Computed values

Within HSE06, a sheet of InGaSSe (space group R3m) (1 layer) is found to have a calculated smallest direct gap of 2.278 eV.
Within PBE0@PBE, Cd2Sn3O8(100) surface (space group C2/m, no. 12) (d_slab = 10.6 Å) is found to have a calculated smallest direct gap of 4.031 eV.
In experiments on BN (hexagonal (layered), P63/mmc), the smallest direct gap is 6.42 eV (film, 300 K, photocurrent excitation spectroscopy). A 2D sheet of rhombohedral BN (1 ML) was studied in HSE06, where its calculated smallest direct gap equals 6.100 eV.
Measurements on bulk GaPO4 (P3121) find a band gap of 7.1 eV. Within HSE06@PBE, GaPO4(100) surface (space group I-4, no. 82) (d_slab = 4.9 Å) is found to have a calculated smallest direct gap of 4.906 eV.
In experiments on bulk SnTe (Fm-3m), the band gap is 0.18 eV. rock-salt SnTe(110) surface (d_slab = 9.1 Å) was studied in HSE06, where its calculated smallest direct gap equals 0.991 eV.
A 2D sheet of MoSeTe (space group P3m1, no. 156) (1 ML) was studied in LDA, where its calculated smallest direct gap equals 1.316 eV.
Measurements on bulk CdTe (F-43m) find a band gap of 1.44 eV. zinc-blende CdTe(110) surface (space group F-43m, no. 216) (d_slab = 11.5 Å) was studied in HSE06@PBE, where its calculated smallest direct gap equals 2.024 eV.
Experimentally, Ga0.6Al0.4Sb (alloy, F-43m) has a band gap of 1.16 eV (300 K, cast ingot, p-type 8.6e17 to 2.8e18 cm-3, optical). ordered Ga0.6Al0.4Sb(100) surface (space group Imm2, no. 44) (d_slab = 8.7 Å) was studied in PBEsol, where its calculated smallest direct gap equals 0.594 eV.
Cd3S2Se(11-20) surface (space group P3m1, no. 156) (d_slab = 4.3 Å) was studied in HSE06@PBE, where its calculated smallest direct gap equals 2.866 eV.
When GaAlO3 (alloy, R-3c) is measured, the band gap is 6.45 eV (film, XPS energy-loss onset). Within HSE06@PBE, GaAlO3 (space group R-3, no. 148) is found to have a calculated smallest direct gap of 5.955 eV.
In the lab, Si3N4 (γ, spinel, Fd-3m) shows a band gap of 5.05 eV. beta-Si3N4 (space group P63/m) was studied in WC, where its calculated smallest direct gap equals 4.314 eV.
Experimentally, bulk MgTe (F-43m) has a band gap of 3.6 eV. MgTe(110) surface (space group F-43m, no. 216) (d_slab = 9.2 Å) was studied in HSE06@PBE, where its calculated smallest direct gap equals 3.302 eV.
scheelite-type HfGeO4(001) surface (d_slab = 10.6 Å) was studied in r2SCAN, where its calculated smallest direct gap equals 4.694 eV.
AgBiO2(010) surface (space group C2/m, no. 12) (d_slab = 8.8 Å) was studied in PBE+D3(BJ), where its calculated smallest direct gap equals 1.238 eV.
Within HSE06@PBE, a 2D sheet of AgBP2S6 (space group C2, no. 5) (2L) is found to have a calculated smallest direct gap of 2.213 eV.
Within PBE, GaAl2P3 (space group Imm2) is found to have a calculated smallest direct gap of 1.914 eV.